DFT results

WC predicts that ordered HgSe0.5S0.5 [P-4m2, #115] has an atomic volume of 27.9 Å3/atom.

PET-OMat-S (machine-learned potential) predicts that Hf2NbCN2 [P3m1, #156] has a Hill-averaged shear modulus G_H of 144.6 GPa, a polycrystalline Young's modulus (Hill) of 364.0 GPa, an elastic stiffness c11 of 435.0 GPa, an elastic stiffness c12 of 145.8 GPa, an elastic stiffness c13 of 176.2 GPa and an elastic stiffness c33 of 395.5 GPa.

PBEsol gives B1 YS (remark: doubtful) a room-temperature resistivity of 19.6 uOhm cm.

PBEsol gives B6P [R-3m] (+2.4% biaxial strain in the (0001) plane) (remark: without LO-TO splitting) a maximum zone-center phonon frequency (no LO-TO splitting) of 1023 1/cm.

PET-OMAD-S (machine-learned potential) predicts that BePbSnSe3 [P3m1, #156] (remark: without LO-TO splitting) has a maximum zone-center phonon frequency (no LO-TO splitting) of 446 1/cm.

As measured, MgCl2 (P-3m1) has a volume of 22.68 Å³/atom (diffraction). PBEsol gives MgCl2 [P42/mnm, #136] an atomic volume of 21.6 Å3/atom.

PBEsol predicts that Li2CuSb [F-43m] (+2% uniaxial strain along [111]) has a length of lattice vector a of 6.288 Å, a crystal density of 5.323 g cm⁻³, an average nearest-neighbour interatomic distance of 2.707 Å, a minimum first-shell coordination distance d_min of Cu of 2.706 Å, a maximum first-shell bond length around copper of 2.774 Å and a mean transverse strain ε_trans of -0.188 %.

PBEsol predicts that CdZnS2 [R3m] has a length of lattice vector a of 3.934 Å, a cell length c of 19.53 Å, a crystal density of 4.603 g cm⁻³ and an average nearest-neighbour interatomic distance of 2.368 Å.